First-principles data

Q: What does r²SCAN+U give for calcium bismuth vanadium oxide (Ca$_{2}$BiVO$_{6}$) in Cmc2$_{1}$?
A: The density is 4.93 g/cm³ and the energy above competing phases is -40 meV/atom.

Q: What does DFT-r2SCAN give for calcium palladium silicide (CaPd$_{2}$Si) in Pnma?
A: The formation energy is -0.85 eV per atom.

Task: estimate the the Boltzmann equation for a metal (r²SCAN, scaled by Ziman's formula, with PBEsol's spin-orbit correction) result for Sr3Hg2 in P4/mbm.
Answer: phonon-limited resistivity at 77 K by Ziman's formula in r2SCAN, with any correction for spin-orbit coupling 20.64 μΩ cm

Task: estimate the phonons alone in r²SCAN, at 300 K result for Sc$_{3}$Rh$_{4}$Al intermetallic in P4/mmm (spin-orbit: if heavy).
Answer: phonon-limited resistivity at 300 K 9.21 μΩ cm and mean free path of electrons at 300 K in r2SCAN, with any correction for spin-orbit coupling 28.9 nm

Task: estimate the Boltzmann equation in r²SCAN+U, with V's mass set to 92.9 result for Mg30FeVO32 in P4/mmm (temperature: 300, mass of: V, mass: 92.9) (remark: without scattering by spins).
Answer: lattice thermal conductivity along b at 300 K by the Boltzmann equation in r2SCAN+U, with one element's mass changed 26.66 W/(m K) and lattice thermal conductivity along c at 300 K by the Boltzmann equation in r2SCAN+U, with one element's mass changed 26.10 W/(m K)

Task: estimate the r²SCAN+D4 result for mercury chloride (Hg$_{3}$Cl$_{2}$) in Fdd2.
Answer: theoretical band gap 1.89 eV

Task: estimate the DFT-r2SCAN result for the (02-21) surface of LaYO2 in R-3m.
Answer: surface energy 0.78 J/m²

Q: What does DFT-r2SCAN give for the (011) surface of calcium nickel silicide (CaNi$_{5}$Si$_{2}$) in Immm (spin-paired calculation)?
A: The work function is 2.84 eV.

Task: estimate the DFT-r2SCAN result for the (110) surface of Sc$_{2}$Pt$_{4}$Al$_{3}$ intermetallic in Cmce.
Answer: work function 4.30 eV

Q: What does r²SCANh give for KSbO$_{3}$ in R$\bar{3}$?
A: The volume is 15.2 Å³ per atom.
In experiments on it, the volume is 15.11 Å³/atom (diffraction).

Q: What does r²SCAN+rVV10 give for cadmium bismuth arsenide (CdBiAs) in R3m?
A: The volume is 26.0 Å³ per atom.

Task: estimate the G0W0@r²SCAN result for α-Mg$_{2}$V$_{2}$O$_{7}$ in P2$_{1}$/c.
Answer: theoretical least direct gap by G0W0, before the exciton 5.71 eV

Task: estimate the DFT-HSE06 result for BeAu2GeSe4 in I-4.
Answer: theoretical least direct gap 0.59 eV

Task: estimate the r²SCAN+rVV10 result for the (0001) surface of lanthanum tungsten oxide (La$_{6}$WO$_{12}$) in R$\bar{3}$.
Answer: ionization energy 5.55 eV

Q: What does r²SCAN+rVV10 give for Y$_{3}$Pd$_{2}$ intermetallic in P4/mbm?
A: The theoretical band gap is 0.00 eV.

Q: What does DFT-r2SCAN give for Mg$_{2}$PdSn intermetallic in F$\bar{4}$3m?
A: The formation energy is -0.32 eV per atom.

Q: What does DFT-r2SCAN give for europium molybdenum oxide (EuMoO$_{4}$) in I4$_{1}$/a?
A: The density is 6.22 g/cm³, the energy above competing phases is -117 meV/atom and the cohesive energy is 5.97 eV/atom.

Q: What does DFT-PBEsol give for Ca2Pd3Bi4 in I4/mmm?
A: The volume is 24.7 Å³ per atom.

Q: What does r²SCAN+rVV10 give for yttrium beryllium oxide (Y$_{2}$BeO$_{4}$) in Pnma?
A: The electrons' distance to the next band at their edge is 0.49 eV, the holes' least distance to the next band, among the states near their edge is 0.00 eV, the hole mass in the lightest direction is 1.36 mₑ, the hole mass in the heaviest direction is 5.20 mₑ, the distance from the holes' edge to the other spin's is 0.00 eV and the holes' distance to the next band at their edge is 0.14 eV.

Task: estimate the HSE06, on the structure from r²SCANh, of the electrons alone, at long wavelengths result for grossular garnet Ca$_{3}$Al$_{2}$Si$_{3}$O$_{12}$.
Answer: refractive index in HSE06 1.726 and birefringence in HSE06 0.000
As measured, Ca3Al2Si3O12 (Ia-3d) has a refractive index of 1.734 (grossular, at 589 nm, synthetic).

Q: What does DFT-r2SCAN give for Ba9In3O2 in P-3m1 (remark: the magnetic order is undecided)?
A: The largest atomic moment is 0.17 μB, the magnetisation is 0.05 T and the size of the spin polarisation at Fermi level is 37 %.

Q: What does Boltzmann equation in r²SCAN give for yttrium gallium telluride (Y$_{2}$GaTe) in Cmcm (remark: without scattering by electrons; metallic, and in good metals electrons carry most of the heat; the lattice part leaves out scattering by electrons, so may be too high)?
A: The ratio of the best direction's lattice thermal conductivity to the worst's at 300 K by the Boltzmann equation in r2SCAN is 2.96, the lattice thermal conductivity in its worst direction at 300 K by the Boltzmann equation in r2SCAN is 3.61 W/(m K) and the mean lattice thermal conductivity in r2SCAN at 300 K is 8.27 W/(m K).

Task: estimate the Boltzmann equation in r²SCAN+U result for potassium lithium copper fluoride (K$_{2}$LiCuF$_{6}$) in Fm$\bar{3}$m.
Answer: share of the lattice thermal conductivity that is tunnelling between modes at 300 K by the Boltzmann equation in r2SCAN+U 14.95 % and mean width of the phonons, as a share of their frequency, at 300 K by the Boltzmann equation in r2SCAN+U 5.22 %

Task: estimate the DFT-r2SCAN result for zirconium gallium carbide (ZrGa$_{4}$C$_{4}$) in P$\bar{3}$m1.
Answer: bulk modulus 164 GPa

Q: What does Boltzmann equation in r²SCAN give for copper gallium tin selenide (CuGaSnSe$_{4}$) in I$\bar{4}$?
A: The share of the lattice thermal conductivity that is tunnelling between modes at 300 K by the Boltzmann equation in r2SCAN is 1.05 %, the ratio of the best direction's lattice thermal conductivity to the worst's at 300 K by the Boltzmann equation in r2SCAN is 1.23, the lattice thermal conductivity in its worst direction at 300 K by the Boltzmann equation in r2SCAN is 4.96 W/(m K), the mean width of the phonons, as a share of their frequency, at 300 K by the Boltzmann equation in r2SCAN is 1.36 % and the mean lattice thermal conductivity at 300 K by the Boltzmann equation in r2SCAN is 5.34 W/(m K).

Q: What does DFT-r2SCAN give for θ-Al$_{2}$O$_{3}$ in C2/m?
A: The mass that the first step takes up from ice is 17.7 %.

Task: estimate the DFT-r2SCAN result for TaAu$_{3}$ intermetallic in I4/mmm.
Answer: bulk modulus 200 GPa

Q: What does a model fitted to full electron-phonon transport (PBEsol, on bands fitted to HSE06's) give for LiPN2 in I-42d?
A: The best power factor with electrons, as a mean over directions, by a model fitted to full matrix elements is 9.4 μW/(cm K²).

Q: What does r²SCAN+U+rVV10 give for α-MgSO$_{4}$?
A: The formation energy is -2.21 eV per atom.
Measurements on MgSO4 (Cmcm) find a formation enthalpy of -1284.9 kJ/mol (298 K).

Task: estimate the r²SCAN+rVV10 result for rock-salt LaP in Fm-3m.
Answer: magnetic moment 0.00 μB per atom

Task: estimate the DFT-r2SCAN result for the (130) surface of Mg2GeO4 in Cmc21.
Answer: surface energy 1.02 J/m²

Q: What does DFT-r2SCAN give for AuBe5-type ZrNi$_{5}$?
A: The shear modulus is 98 GPa and the Young's modulus is 252 GPa.
When ZrNi5 (F-43m) is measured, the Young's modulus is 250.2 GPa (polycrystal, film, nanoindentation).